trigonal ordered GaTe$_{0.5}$Se$_{0.5}$ (P3m1), 2D form, 4L by HSE06@PBE => theoretical E$_{g}$ 1.21 eV [measured: GaTe0.5Se0.5 (alloy, monoclinic, C2/m): band gap 1.8 eV (nanostructure, photoluminescence)]